Calculated properties

In experiments on SnGe7 (alloy, Fd-3m), the band gap is 0.44 eV (film, 295 K, micro-photoluminescence peak of the direct band-edge emission). We ran GFN1-xTB (tight binding) on SnGe7 (Pmm2) and found that its theoretical band gap is 0.0 eV.
We ran r2SCAN on TaTiSi2 (Cmmm, No. 65) (constrained to the ZrTiSi2 lattice) and found that its theoretical band gap is 0.0 eV.